DFT results

With r2SCANh, we obtain for monoclinic nickel diphosphide (r2SCAN-optimized structure) a calculated band-gap energy of 1.12 eV. As measured, NiP2 (C2/c) has an optical gap of 0.73 eV (300 K, direct).
Calculations on pyrite FeS2 in Pa-3 with GGA-PBE yield an elastic stiffness constant C33 of 400 GPa, an elastic stiffness constant C44 of 112 GPa and an elastic stiffness constant C66 of 112 GPa. Measurements on FeS2 (Pa-3) find a C44 of 106.8 GPa (pyrite, single crystal, 301 K).
With vdW-DF2, we obtain for sursassite (Mn2Al3Si3O11(OH)3) a bulk modulus B of 122 GPa.
Calculations on samarium scandium oxide in Pnma, no. 62 with revPBE+D3 yield a high-frequency dielectric constant of 4.81.
Calculations on C15 HoRh2 with vdW-DF2 yield a lattice parameter along the a axis of 7.712 Å. Experiment gives it a = 7.426 Å (C15 Cu2Mg type).
Calculations on MnP-type cobalt monophosphide with LAK yield a spin moment at the Co site of 0.40 μ_B.
Calculations on lead tetraborate in Pmn2_1, no. 31 with HSE06, corrected for spin-orbit coupling yield a calculated smallest direct gap of 5.66 eV.
Calculations on Cu2CdSiS4 in Pmn21 (on the r2SCAN structure) with PBE0 yield a calculated smallest direct gap of 3.02 eV. Experiment gives it a band gap of 2.52 eV (powder, UV/Vis/NIR diffuse reflectance).
With B3LYP, we obtain for metallic rhodium in Fm-3m, no. 225 a bulk modulus B of 249 GPa. Experiment gives it a bulk modulus of 270.4 GPa (measurement temperature between 1 and 300 K).
With vdW-DF-cx, we obtain for L21 Pd2ZrSn an enthalpy of formation of -0.77 eV atom⁻¹.
With SCAN, we obtain for Tl2S in R3 a lattice parameter along the a axis of 12.344 Å and a unit-cell parameter c of 18.467 Å. In the lab, it shows a = 12.12, c = 18.175 Å (X-ray diffraction).
With r2SCAN0, we obtain for h-lutetium manganite in P6_3cm, no. 185 a calculated band-gap energy of 3.81 eV. In the lab, it shows a band gap of 1.1 eV (single crystal, onset of optical conductivity).
With B3LYP, we obtain for InPS4 in I-4, no. 82 a calculated band-gap energy of 3.72 eV. Measurements on InPS4 (I-4) find a band gap of 3.44 eV.
With vdW-DF-cx, we obtain for monoclinic chromic chloride a spin moment at the Cr site of 2.66 μ_B. As measured, CrCl3 (R-3) has an ordered moment of 2.86 μB (single crystal, for Cr, 5.5 K, single-crystal neutron diffraction).
Calculations on MnPSe3 in R-3 with PBE0 yield a lattice parameter along the a axis of 6.405 Å and a unit-cell parameter c of 22.621 Å. Experiment gives it a = 6.387, c = 19.996 Å (rhombohedral layered van der Waals, hexagonal setting, diffraction).
Calculations on defect chalcopyrite HgGa2Se4 in I-4 with LAK yield a cell volume per atom of 27.5 A^3/atom.
Calculations on BaV2O5(SeO3) in Pnma, no. 62 (r2SCAN-optimized structure) with DD-r2SCANH with spin-orbit coupling yield a calculated smallest direct gap of 4.15 eV. Measurements on it find a band gap of 2.13 eV (powder, UV-vis diffuse reflectance).
Calculations on GdScS3 in Pnma, no. 62 with rev-vdW-DF2 yield an enthalpy of formation of -2.14 eV atom⁻¹.
With vdW-DF-cx, we obtain for AgBiP2S6 in P-1, no. 2 a calculated smallest direct gap of 1.26 eV. Experimentally, it has a band gap of 1.7 eV (powder, 295 K, diffuse reflectance).
Calculations on hexagonal tungsten monocarbide with r2SCAN+rVV10 yield a lattice parameter along the a axis of 2.907 Å and a unit-cell parameter c of 2.833 Å. As measured, it has a = 2.9, c = 2.828 Å (WC type).
With GGA-PBEsol, we obtain for rhombohedral TiF3 in R-3c an enthalpy of formation of -3.34 eV atom⁻¹. When TiF3 (R-3c) is measured, the formation enthalpy is -3.72 eV/atom (298 K).
Calculations on diiridium trisulfide in Pbcn, no. 60 with SCAN yield a lattice parameter along the a axis of 8.467 Å, a length of lattice vector b of 6.001 Å and a unit-cell parameter c of 6.141 Å.
Calculations on Pb4FeSb6S14 in P2_1/c, no. 14 with GGA-PBE yield a lattice parameter along the a axis of 4.060 Å, a length of lattice vector b of 19.496 Å, a unit-cell parameter c of 15.989 Å and a crystallographic angle β of 93.13 degrees.
Calculations on Ta4AlC3 in P63/mmc with vdW-DF2 yield a cell volume per atom of 13.5 A^3/atom. Measurements on it find a volume of 12.64 Å³/atom (293 K, diffraction).